K6RuAs4 in P6_3mc; r²SCAN; magnetic moment per atom: 0.00 μB/atom
CaNiSi2O6 clinopyroxene; r²SCAN; ρ: 3.82 g cm⁻³; E_hull (compound itself excluded from the hull): -10 meV/atom; cohesion energy: 6.10 eV atom⁻¹
GdPd7 in Fm-3m; r²SCAN; ρ: 11.64 g cm⁻³; E_hull (compound itself excluded from the hull): -7 meV/atom; cohesion energy: 4.52 eV atom⁻¹; DOS at the Fermi level: 0.90 per eV per atom
SbTeCl in P3m1; the RPA on formation and cohesion (on PBE's orbitals); RPA formation energy: -0.46 eV atom⁻¹; RPA atomization energy per atom: 2.45 eV atom⁻¹
Sc2Sn in Pnma; r²SCAN (remark: the magnetic order is undecided); magnetic moment per atom: 0.05 μB/atom
K4Li2Cd2S5 in I-4m2; r2SCAN+rVV10; atomic volume: 23.7 A^3/atom
Li2FePdO4 in P2/m; r²SCAN; magnetic moment per atom: 0.00 μB/atom
colquiriite-type LiCaCoF6; r²SCAN; atomic volume: 11.7 A^3/atom
AgInS2 (silver indium sulfide) in Pna2_1; an optimally tuned hybrid with spin-orbit coupling; calculated VBM–CBM gap: 1.92 eV [experiment: band gap 1.98 eV (300 K, polarized electroreflectance)]
LiSc3Al2 in P-3m1; r²SCAN; enthalpy of formation: -0.33 eV atom⁻¹
KPbO(BO3) in P2_1/m; r²SCAN; ρ: 5.21 g cm⁻³; E_hull (compound itself excluded from the hull): 11 meV/atom; cohesion energy: 4.85 eV atom⁻¹
CdIn2Te2Se2 in C2; HSE06; calculated VBM–CBM gap: 1.55 eV
Li2FeSiO4 (lithium iron silicate) in I2_12_12_1; r2SCAN+U; calculated lowest direct bandgap: 2.98 eV
Ni8PbBi in Cm; r2SCAN+rVV10; ρ: 10.11 g cm⁻³; E_hull (compound itself excluded from the hull): 82 meV/atom; cohesion energy: 4.41 eV atom⁻¹; DOS at the Fermi level: 0.98 per eV per atom
spinel trinickel tetraselenide; r2SCAN+rVV10; magnetic moment per atom: 0.06 μB/atom
Ni5SnSi4 in Cmc2_1; PBEsol; ρ: 6.75 g cm⁻³; DOS at the Fermi level: 0.27 per eV per atom
NaTaF6 (sodium hexafluorotantalate) in Fm-3m; PBE0; enthalpy of formation: -3.39 eV atom⁻¹
CaMn2Pt2 in I4/mmm; r²SCAN; maximum local magnetic moment: 4.01 Bohr magnetons; net magnetization: 0.00 T; magnitude of the spin polarisation P at the Fermi energy: 0.0 %; ferromagnetic stabilization energy relative to the lowest competing magnetic order: -53 meV per magnetic atom
Yb3Hf2O7 in Cmc2_1; HSE06; magnetic moment per atom: 0.00 μB/atom
LiTiOF3 in P1; r²SCAN; atomic volume: 13.0 A^3/atom
Cs5TaS4Cl2 in Pmmn; HSE06; calculated lowest direct bandgap: 3.79 eV; calculated E_gap with SO coupling: 3.77 eV; ρ: 3.50 g cm⁻³; E_hull (compound itself excluded from the hull): 55 meV/atom
LiCuCr2Se4 in R3m; r2SCAN+rVV10; maximum local magnetic moment: 2.96 Bohr magnetons; net magnetization: 0.47 T; ferromagnetic stabilization energy relative to the lowest competing magnetic order: 1 meV per magnetic atom
EuMgZn in Pnma; PBE; bulk modulus: 32 GPa
vacancy-ordered double perovskite cesium zirconium chloride; PBE; ρ: 3.02 g cm⁻³; E_hull (compound itself excluded from the hull): -132 meV/atom; cohesion energy: 3.86 eV atom⁻¹ [experiment: density 3.33 g/cm³ (cubic)]
Li3Sr2CrN4 in C2/c; r²SCAN; atomic volume: 12.5 A^3/atom
Cs2KBiCl6 in P2_1/c; r2SCAN+rVV10; magnetic moment per atom: 0.00 μB/atom
Pt9Cu3B5 in P-62m; r²SCAN; ρ: 15.89 g cm⁻³; cohesion energy: 5.76 eV atom⁻¹; DOS at the Fermi level: 0.21 per eV per atom
YScS3 in Pnma; r2SCAN+rVV10; atomic volume: 21.1 A^3/atom
Fe2O3 (iron(III) oxide) in C2/m; HSE06+D3; calculated VBM–CBM gap: 3.15 eV [experiment: Fe2O3 (hematite, R-3c): band gap 2.2 eV]
Li3RuO4 in P4_122; r²SCAN; calculated VBM–CBM gap: 1.48 eV
K2Nb2MoO9 in P1; r²SCAN; calculated lowest direct bandgap: 2.59 eV
Ba3Al2P4 in C2/c; r²SCAN; atomic volume: 28.0 A^3/atom